Simulation summary

NaTl-type LiZn | PET-MAD-S 1.6 (machine-learned potential) | average volume per atom 14.2 Å3/atom; vs expt.: volume = 15.14 Å³/atom (diffraction)
T2-MgAl2C2 in P-3m1 | GW (G₀W₀@PBE) | computed band-gap energy 2.42 eV
GaInN$_{2}$ in R$\bar{3}$m, fixed ScInN$_{2}$ cell | DFT-PBEsol | average nearest-neighbor distance 2.250 Å | mean distance d$_{avg}$ of the 6 nearest atoms from the Ga site 2.217 Å
Cd$_{2}$PbS$_{3}$ in I$\bar{4}$m2, fixed Cd$_{2}$HgS$_{3}$ cell | DFT-PBEsol | computed band-gap energy 1.15 eV
fluorite-type copper dialuminide | DFT-PBEsol | bulk modulus 106 GPa; vs expt.: CuAl2 (I4/mcm): bulk modulus = 117 GPa (powder, equation of state fit)
zinc-blende GaSb in F-43m, +2.25% uniaxial strain along [111] | PET-MAD-S 1.6 (machine-learned potential) | average volume per atom 29.3 Å3/atom
fluorite-type CoSi2 in Fm-3m | PW91 | density of states N(E) averaged over approximately E$_{F}$ ± 0.2 eV 0.340 states/eV per atom | average band velocity magnitude at E$_{F}$ 7.490 10⁵ m/s
zinc-blende BP in F-43m, at 4 GPa | GFN1-xTB (tight binding) | average volume per atom 11.7 Å3/atom; vs expt.: BP (F-43m) at ambient pressure: volume = 11.77 Å³/atom (diffraction)
scandium monoselenide in Fm$\bar{3}$m, fixed ScS cell | DFT-PBEsol (remark: doubtful) | electron-phonon resistivity at 300 K 20.2 micro-ohm cm
InAl$_{2}$PAs$_{2}$ in P3m1, -1.5% uniaxial strain parallel to [1$\bar{1}$00] | DFT-PBEsol (remark: without LO-TO splitting) | ω$_{max}$(Γ) 415 cm-1
β-lanthanum, ε$_{biax}$ = -1% in the (001) plane | DFT-r2SCAN | density of states N(E) averaged over approximately E$_{F}$ ± 0.2 eV 1.802 states/eV per atom | average band velocity magnitude at E$_{F}$ 4.382 10⁵ m/s | directionally averaged bare plasma frequency 5.583 eV | intraband plasma frequency ω$_{p}$ (E ∥ ab) 5.571 eV | c-axis Drude plasma frequency 5.609 eV | orientationally averaged ρλ figure of merit 7.791 10⁻¹⁶ Ω m²
HfNbN in P4/nmm | PET-OMat-S (machine-learned potential) | bulk modulus 210 GPa
CaNi$_{2}$P$_{2}$ in I4/mmm | PET-OMAD-S (machine-learned potential) | bulk modulus 124 GPa
WNb in Pm$\bar{3}$m | DFT-r2SCAN | average volume per atom 16.9 Å3/atom
NaCl-type barium telluride | GW (G₀W₀@PBEsol) | computed band-gap energy 2.43 eV
VRuSi in F$\bar{4}$3m | DFT (LDA) | bulk modulus 208 GPa
CoPtAgAl3 in P4mm | PET-OMat-S (machine-learned potential) (remark: without LO-TO splitting) | ω$_{max}$(Γ) 350 cm-1
zinc-blende AlP in F-43m | PET-OMAD-S (machine-learned potential) | hardness (Vickers, empirical estimate) 6.489 GPa | isotropic aggregate V$_{P}$ 7.721 km/s | transverse wave speed c$_{T}$ in a polycrystalline solid 4.275 km/s | Θ$_{D}$ (elastic) 518.4 K; vs expt.: Knoop hardness = 500 kgf/mm² (zincblende, 300 K), Debye temperature = 687 K (300 K)
zinc silicon nitride in P3m1, 3 GPa | HSE06@PBE | computed E$_{g}$^dir 2.328 eV
gallium arsenide, -1.2% uniaxial strain parallel to [110] | Tersoff (force field) | strain energy E$_{s}$ 1.038 meV per atom | uniaxial tensile stress (negative in compression) -1.232 GPa
CuAu-ordered InGaSb2 in P-4m2 | DFT-PBEsol | average volume per atom 31.6 Å3/atom
breithauptite (nickel antimonide), 20 GPa | DFT-PBEsol | computed band-gap energy 0.00 eV
AlB2-type HfB2 in P6/mmm, at 7.5 GPa | DFT-PBEsol | ΔV/V$_{0}$ -2.692 %
α-MgH2 in P42/mnm, +2.25% shear strain between [001] and [100] | DFT-PBEsol | isotropic shear modulus μ (Hill approximation) 32.53 GPa | VRH Young's modulus 80.65 GPa | strain energy E$_{s}$ 0.579 meV per atom | σ$_{shear}$ 0.820 GPa | VRH Poisson's ratio 0.240
Li3Sb in Fm-3m, +0.8% biaxial strain in the (001) plane | DFT-r2SCAN | average volume per atom 17.6 Å3/atom; vs expt.: unstrained Li3Sb (Fm-3m): volume = 17.64 Å³/atom (diffraction)
B1 scandium arsenide, ε$_{biax}$ = -2.4% in the (001) plane | DFT-r2SCAN | electron-phonon resistivity at 300 K 14.7 micro-ohm cm; vs expt.: unstrained ScAs (Fm-3m): resistivity = 219 μΩ cm (powder, 300 K, four-lead)
SnSi$_{3}$ in P$\bar{4}$m2 | DFT-PBEsol | isotropic shear modulus μ (Hill approximation) 45.95 GPa | VRH Young's modulus 114.7 GPa | highest Gamma-point phonon wavenumber of the calculated cell 452.6 cm-1 | ΔE$_{mix}$ vs. Fd$\bar{3}$m Sn and Fd$\bar{3}$m Si 114.4 meV per atom | VRH Poisson's ratio 0.247 | isotropic aggregate V$_{P}$ 6.146 km/s
B1 scandium nitride, ε = +2% along [001], all other strain components zero | DFT-PBEsol | density of states N(E) averaged over approximately E$_{F}$ ± 0.2 eV 0.028 states/eV per atom | strain energy E$_{s}$ 5.458 meV per atom | uniaxial tensile stress (negative in compression) 7.540 GPa
VWGe$_{4}$ in P4/mmm | DFT-PBE | average volume per atom 15.1 Å3/atom
KPbAs in P6$_{3}$/mmc | PET-OMAD-S (machine-learned potential) | formation energy from the elements -0.12 eV atom⁻¹
MoPdSi$_{2}$ in P4/mmm | DFT-PBEsol | minimum optical phonon frequency ω$_{min}$ at the Γ point (imaginary modes negative) 50.29 cm-1
ordered In$_{0.25}$Ga$_{0.25}$Al$_{0.5}$N in I-4 | PBE0@PBE | computed E$_{g}$^dir 3.920 eV